Calculated properties

DFT (r2SCAN) run on Zr2Cu4As5 (I4/mmm) finished: first-neighbor distance r(Cu–As) = 2.45 Å, shortest As–As distance = 2.69 Å, first-neighbor distance r(Zr–As) = 2.83 Å
r2SCAN with spin–orbit coupling run on ZnGe2F6 (C2/c) finished: valence-band spin-splitting energy = 0.00 meV, VB spin-splitting coefficient α = 0.00 eV Å, spin-splitting energy ΔE (CB) = 0.00 meV, CB spin-splitting coefficient α = 0.00 eV Å
DFT (r2SCAN) run on Ca2Co3As4 (P-4m2) finished: ρλ product along the least favorable axis = 20.6 ×10⁻¹⁶ Ω m², spin polarization of the current = 31 %
DFT (r2SCAN) run on LaBiGeO5 (Pbca) finished: mean atomic volume = 15.5 A^3/atom
DFT (r2SCAN) run on CaYPtCu (Amm2) finished: enthalpy of formation = -0.71 eV/atom
DFT (r2SCAN) run on Hf2ZrNiPt2Al3 (Amm2) finished: G = 82.5 GPa, Young's modulus = 212 GPa, lateral contraction ratio ν = 0.29, ρ = 10.7 g/cm³, K = 167 GPa, universal anisotropy factor A_U = 0.57
DFT (r2SCAN) run on Ta4CTe5 (C2/m) finished: colour parameter L* = 70, a* = -2, b* value = 5, colour coordinate C* (CIELAB) = 5
r2SCAN+rVV10 shifted to the HSE06 gap run on C16H16BrNO5 (P21) finished: RI (long-wavelength limit) = 1.75, electronic dielectric constant = 3.06, refractive index at 589 nm = 1.79, birefringence in the long-wavelength limit = 0.149, birefringence value (Δn) at λ = 589 nm = 0.178, V_d = 22
DFT (r2SCAN) run on RhTi2Te4 (C2/m) (remark: metallic, and in good metals electrons carry most of the heat) finished: K/G = 1.71, speed of sound (longitudinal) = 4.08 km/s, shear sound velocity = 2.34 km/s, mean sound velocity v_m = 2.60 km/s, Θ_D = 270 K, κ_ph,min = 0.59 W m-1 K-1
r2SCAN+rVV10 run on C12H10Cl3P (C2/c) finished: mean atomic volume = 11.5 A^3/atom
r2SCAN shifted to the HSE06 gap run on AuIrF6 (P-1) finished: calculated excess of the optical onset over the energy gap = 0.03 eV, energy at which direct absorption first reaches 10 per micrometre = 1.68 eV, 589 nm absorption coefficient due to k-conserving transitions = 45 per μm, ideal solar cell efficiency for a 0.5 μm thick absorber with direct absorption only = 29.3 %
DFT (r2SCAN) run on KHC3O2 (P21/c) finished: mean atomic volume = 12.8 A^3/atom [observed: volume = 12.80 Å³/atom (293 K, diffraction)]